Calculated properties

crystal & symmetry & system & functional & remark & result & experiment \\
\hline
WC-type MoP & - & +3% biaxial strain in the (11-20) plane, other dimensions held & r2SCAN meta-GGA & without LO-TO splitting & maximum zone-center phonon frequency (no LO-TO splitting) 375 cm⁻¹ & unstrained MoP (P-6m2): highest zone-centre phonon 409 cm⁻¹ (single crystal, Raman at room temperature) \\
Li$_{2}$Zn$_{2}$PSb & R3m & - & r2SCAN meta-GGA & - & K$_{0}$ 56 GPa & - \\
YInSe$_{3}$ & Pnma & - & HSE06 hybrid DFT & - & computed direct gap E$_{g}$,dir 1.706 eV & - \\
Ti$_{2}$N$_{2}$O & I4/mmm & - & PET-MAD-S 1.6 (machine-learned potential) & - & cell volume per atom 14.2 Å^3/atom & - \\
Sr$_{6}$As$_{3}$I$_{2}$Cl & C2/m & - & GGA-PBEsol & - & average high-frequency dielectric constant 6.120; isotropically averaged refractive index n(λ → ∞) 2.474 & - \\
Bi$_{2}$O$_{2}$S & C2/c & - & PBE0 & - & computed direct gap E$_{g}$,dir 2.971 eV & - \\
TiIrRuCu & Pmmm & - & vdW-DF-C09 & - & E$_{f}$ -0.36 eV atom⁻¹ & - \\
CsK$_{2}$ScP$_{2}$O$_{8}$ & P$\bar{3}$m1 & - & r2SCAN+D3(BJ)-ATM & - & computed band-gap energy 4.79 eV & - \\